compound	space group	system	experiment	functional	remark	result
SrCaPb2O6	P4/mmm	-	-	LDA	-	D_calc 7.279 g/cc; mean nearest-neighbour distance 2.259 Å; a-axis length 5.905 Å; unit-cell edge length c 4.175 Å; average distance from the Pb site to its 6 nearest neighbors 2.088 Å
Sb	Im-3m	-	-	PBEsol	-	density of states N(E) averaged over approximately E_F ± 0.2 eV 0.594 states/eV per atom; avg. Fermi velocity v_F 14.70 10⁵ m/s
hexagonal AsGa	P6₃/mmc	-	-	GFN1-xTB (tight binding)	-	wavenumber of the lowest-lying optical phonon at the Brillouin zone centre (negative if imaginary) 75.39 cm-1
tetragonal GeO₄Zr	I4̄m2	-	GeO4Zr (I41/a): volume 10.41 Å³/atom (diffraction)	PBEsol+D3(BJ)-ATM	-	mean atomic volume 12.3 A^3/atom
wurtzite AsIn	P6₃mc	-	AsIn (P63mc): highest zone-centre phonon 217.2 cm⁻¹ (nanostructure, 78 K, Raman scattering)	PET-OMat-S (machine-learned potential)	without LO-TO splitting	maximum zone-center phonon frequency (no LO-TO splitting) 199 cm-1
cubic F₆NaP	Fm3̄m	-	-	rev-vdW-DF2	-	electron effective mass 0.67 m0
AsSe₃Sn	-	free-standing 2D crystal, ε_yy = +4.8%, other strain components zero, y in-plane and ⊥ shortest lattice vector	-	PBEsol	-	VBM depth below vacuum 5.35 eV
tetragonal ordered PbS₀.₅Se₀.₅	P4/nmm	-	PbS0.5Se0.5 (alloy, Fm-3m): band gap 0.33 eV (300 K)	r2SCAN+rVV10	-	calculated minimum direct energy gap 0.581 eV
orthorhombic O₁₂ReW₃	Amm2	-	-	LAK	doubtful: it includes the strain energy of another functional's geometry	formation energy -2.21 eV per atom
monoclinic HfPtSe₄	P2/m	-	-	PBE	doubtful: it includes the strain energy of another functional's geometry	formation energy -0.79 eV per atom
rhombohedral ordered InAl₀.₅Ga₀.₅O₃	R3	-	-	PBEsol	-	a-axis length 5.209 Å; unit-cell edge length c 13.59 Å; D_calc 6.587 g/cc; mean nearest-neighbour distance 1.958 Å; shortest Al nearest-neighbour distance 1.893 Å; longest Al–X distance (X = first-shell neighbor) 1.994 Å
K2WBr3I3	R3m	-	-	PET-OMat-S (machine-learned potential)	without LO-TO splitting	maximum zone-center phonon frequency (no LO-TO splitting) 193 cm-1
trigonal AlN₃Sc₂	P3̄m1	-	-	LAK	-	mean atomic volume 10.6 A^3/atom
GaS	-	free-standing 2D crystal, ε_yy = +1.5%, other strain components zero, y in-plane and ⊥ shortest lattice vector	-	PBE	-	calculated minimum direct energy gap 2.692 eV
tetragonal F₇K₂Mn₂Rb	I4/mmm	under biaxial strain of +0.5% in the (001) plane	-	r2SCAN	not the ground state	maximum atom-resolved spin moment 4.197 μ_B; E_strain 0.246 meV atom⁻¹; mean biaxial stress (tension positive) 0.512 GPa
trigonal HfN₃TiZr	P3m1	under biaxial strain of +1.2% in the (0001) plane	-	PBEsol	-	density of states N(E) averaged over approximately E_F ± 0.2 eV 0.345 states/eV per atom; E_strain 4.418 meV atom⁻¹; mean biaxial stress (tension positive) 5.534 GPa
trigonal ordered Mg₀.₅Zn₀.₅O	P3̄m1	[112̄0] axis strained uniaxially by -1.2%	-	PBEsol	-	orientationally averaged effective hole mass (harmonic average) 1.232 m0; E_strain 1.081 meV atom⁻¹; uniaxial stress σ (positive in tension) -3.086 GPa
SnGeSi	P-3m1	-2.25% uniaxial strain along [11-20]	-	GFN1-xTB (tight binding)	-	mean atomic volume 25.7 A^3/atom
monoclinic ordered Sn₁.₅GeSi₀.₅N₄	Pm	[100] axis strained uniaxially by -0.75%	-	RPBE	-	electron effective mass 0.20 m0
tetragonal Br₆CdCs₂Pb	P4/mmm	under biaxial strain of +1.5% in the (100) plane	-	LDA	-	calculated electronic band gap 0.41 eV
BaNi2N2O8	R-3	-	-	PW91	-	electron effective mass 7.00 m0
NaLaPb2O6	Amm2	-	-	PBE	doubtful: it includes the strain energy of another functional's geometry	formation energy -1.52 eV per atom
orthorhombic ordered Zr₀.₂₅Ti₀.₇₅Si₂	Amm2	-	-	r2SCAN	-	mean atomic volume 14.9 A^3/atom
orthorhombic O₃SeZr₂	Pmm2	-	-	SevenNet-0+D3(BJ) (machine-learned potential)	-	mean atomic volume 17.5 A^3/atom
orthorhombic CoFe₂Pt	Pmm2	-	-	MACE-MPA-0 (machine-learned potential)	doubtful: it relaxed to a cell whose proportions differ from the given one's by over 8%; without LO-TO splitting	maximum zone-center phonon frequency (no LO-TO splitting) 256 cm-1
trigonal BN₂Sc	P3m1	-	-	LAK	-	calculated electronic band gap 2.51 eV
BiGa₂SbTe₆	-	free-standing 2D crystal, under an in-plane biaxial strain of +3%	-	WC	doubtful	electron affinity 4.76 eV
orthorhombic O₉Pb₃Ti₂Zr	Cmm2	pressurized to 2.5 GPa	-	PBE	-	wavenumber of the lowest-lying optical phonon at the Brillouin zone centre (negative if imaginary) 43.81 cm-1
monoclinic ordered Ga₀.₅In₁.₅O₃	Pm	[100] axis strained uniaxially by +1%	-	PBEsol	-	electron effective mass 0.15 m0
orthorhombic PtSi	Pnma	-	volume 14.79 Å³/atom (diffraction)	PBEsol	-	mean atomic volume 15.0 A^3/atom
rhombohedral GeSb₇	R3m	-	-	MACE-MPA-0 (machine-learned potential)	-	elastic constant C44 5.05 GPa; Poisson's ratio ν_H in the Hill approximation 0.367; longitudinal acoustic velocity (polycrystalline average) 2.834 km s⁻¹; transverse acoustic velocity v_T in polycrystalline form 1.298 km s⁻¹; elastic Debye temperature θ_D 138.2 K
CsCl-type IRb	Pm3̄m	+2% biaxial (001) strain at constant perpendicular cell length	IRb (Fm-3m): highest zone-centre phonon 76 cm⁻¹ (film, far-infrared transmission)	RPBE	without LO-TO splitting	maximum zone-center phonon frequency (no LO-TO splitting) 30 cm-1